DFT results

Crystal	Symmetry	System	Method	Remark	Result	lab value
tetragonal Zn<sub>2</sub>SiO<sub>4</sub>	I-42d	Li<sub>i</sub><sup>0</sup> defect, 28-atom cell	r2SCAN meta-GGA	doubtful	total spin magnetic moment of the cell 0.176 Bohr magnetons; maximum site-projected spin moment 0.006 Bohr magnetons	-
Ga6P3Sb2As	C2	(100) surface, 6.1 Å film	HSE06@PBE	-	ionization potential (IP) 5.51 eV	-
orthorhombic B<sub>3</sub>NP<sub>2</sub>	Imm2	(100)-oriented surface, 4.5 Å film	SCAN	doubtful: it includes the strain energy of another functional's geometry	surface energy γ 1.59 J/m²	-
rock-salt TiN	-	-	PBE+D2	-	electronic density of states near the Fermi level (within about 0.4 eV) 0.398 states/eV per atom	-
LaIrGe3	I4mm	(100) surface, 6.7 Å film	revPBE	doubtful: it includes the strain energy of another functional's geometry	surface energy γ 0.89 J/m²	-
rhombohedral BeSiCTe	R3m	2D sheet, 2 layers	DFT-LDA	doubtful	work function 5.20 eV	-
WTiTe<sub>2</sub>Se<sub>2</sub>	-	2D sheet	DFT (PBE)	-	formation energy from the elements -0.47 eV per atom	-
orthorhombic hafnium scandium boride (HfScB<sub>4</sub>)	Immm	-	SevenNet-0 (machine-learned potential)	-	B<sub>0</sub> 193 GPa	-
CuPt-ordered GaP<sub>0.5</sub>As<sub>0.5</sub>	-	-	HSE06@PBE	-	computed VBM–CBM gap 1.47 eV	GaP0.5As0.5 (alloy, F-43m): band gap 2.0 eV (300 K)
orthorhombic TaW intermetallic	Cmmm	(010)-oriented surface, 9.1 Å film	DFT (PBEsol)	-	work function 4.84 eV	-
Cs2PbCdBr6	P4/mmm	-	DFT (PBE)	-	average electron effective mass 0.30 m₀	-
orthorhombic ordered Mg<sub>0.2</sub>Cd<sub>0.4</sub>Zn<sub>0.4</sub>Te	Imm2	(010)-oriented surface, 6.7 Å film	DFT (PBEsol)	-	surface energy γ 0.33 J/m²	-
rhombohedral indium gallium zinc oxide (InGaZnO<sub>4</sub>)	R3m	Ge<sub>Ga</sub> defect, 1 in 4	r2SCAN meta-GGA	-	unit-cell edge length a 3.330 angstrom; c lattice constant 25.76 angstrom; average distance from the impurity site to the 5 nearest atoms 1.872 angstrom; per-atom volume change ΔV/V<sub>0</sub> 1.193 %	-
Al5PAs4	R3m	neutral As-on-Al antisite (site 2 of 5), 40-atom cell	DFT-LDA	-	total spin magnetic moment of the cell 0.003 Bohr magnetons; maximum site-projected spin moment 0.000 Bohr magnetons	-
rhombohedral TiSn<sub>2</sub>S<sub>3</sub>Se<sub>3</sub>	R3	2D sheet, 1 layer	r²SCAN+D3(BJ)	-	formation energy from the elements -0.67 eV per atom	-
rock-salt ZrN	Fm-3m	Pb substituting for Zr, 1 in 16	DFT (PBEsol)	-	electronic density of states near the Fermi level (within about 0.4 eV) 0.308 states/eV per atom	-